First-principles data

We ran DFT-HSE06 on permingeatite (Cu$_{3}$SbSe$_{4}$) and found that its theoretical E$_{gap}$ is 0.28 eV. When it is measured, the band gap is 0.3 eV (polycrystal, Goldsmid-Sharp thermal gap from the measured Seebeck maximum).
We ran optB86b-vdW on GdPdBi [F-43m] and found that its spin magnetic moment μ$_{S}$ on the gadolinium atom is 6.95 Bohr magnetons.
We ran DFT-HSE06 on wurtzite ZnO [P6$_{3}$mc] and found that its cell volume per atom is 12.0 Å³/atom. Measurements on ZnO (P63mc) find a volume of 11.90 Å³/atom (293 K, diffraction).
We ran DFT-r2SCAN on Heusler SnMnNi$_{2}$ and found that its unit cell dimension a is 6.019 Å. As measured, SnMnNi2 (Fm-3m) has a = 6.06 Å (diffraction).
When B20 CrSi is calculated with r2SCAN0, the unit cell dimension a is 4.665 Å. Experiment gives it a = 4.62 Å (B20 (FeSi type)).
We ran optB86b-vdW on post-perovskite PtCaO$_{3}$ and found that its bulk modulus is 161 GPa.
We ran revTPSS on magnesiochromite (Cr$_{2}$MgO$_{4}$) (remark: in its own antiferromagnetic order) and found that its net spin moment is 0.00 μB per atom.
When hexagonal Al$_{3}$Ni$_{2}$Ce [P6/mmm] is calculated with optB86b-vdW, the net spin moment is 0.00 μB per atom.